Simulation summary

When half-Heusler NiHfSi is calculated with r²SCAN, the average volume per atom is 15.9 A^3/atom.
When GaCuCl4 (P-42c) is measured, the volume is 24.90 Å³/atom (288 K, diffraction). When GaCuCl4 in P-42c is calculated with r2SCAN+U+rVV10, the average volume per atom is 23.8 A^3/atom.
We ran r²SCAN on Zn2V in P6_3/mmc and found that its average volume per atom is 14.1 A^3/atom.
When MgHfTe2IBr in P3m1 is calculated with r2SCAN+D4, the average volume per atom is 31.6 A^3/atom.
When Ti4Nb5Re in P4/m is calculated with r²SCAN, the average volume per atom is 17.1 A^3/atom.
We ran r²SCAN on CoCrO3 in R-3 and found that its average volume per atom is 9.0 A^3/atom.
We ran r²SCAN on CuLa2SiSe in P6_3/mmc and found that its average volume per atom is 24.3 A^3/atom.
Experiment gives VO (Fm-3m) a volume of 8.74 Å³/atom (diffraction). We ran r2SCANh on VO in P63/mmc and found that its average volume per atom is 9.8 A^3/atom.